monoclinic Ge3S2Se2Sn (space group Pm, monoclinic), +1.6% biaxial strain in the (001) plane
functional: rVV10
largest Sn–ligand distance in the first coordination shell: 2.846 Å
(001) out-of-plane strain: -0.887 %

monoclinic ordered Ga0.75Al0.25N (space group Cm, monoclinic), Cm order with 33% unlike pairs
functional: revPBE+D3(BJ)
remark: doubtful: it includes the strain energy of another functional's geometry
formation energy from the elements: -0.7 eV atom⁻¹

cubic perovskite lanthanum ferrite
functional: HSE06
remark: doubtful
total magnetic moment per atom: 1.0 μ_B/atom
observed: LaFeO3 (orthorhombic perovskite, Pnma): saturation moment per atom 0.0088 μB (single crystal, in a saturating field, weak ferromagnetic moment of canted antiferromagnet, bulk)

SnO2 (space group P6222)
functional: rigid-ion Morse (force field)
cell volume per atom: 24 Å³/atom
observed: SnO2 (P42/mnm): volume 11.97 Å³/atom (diffraction)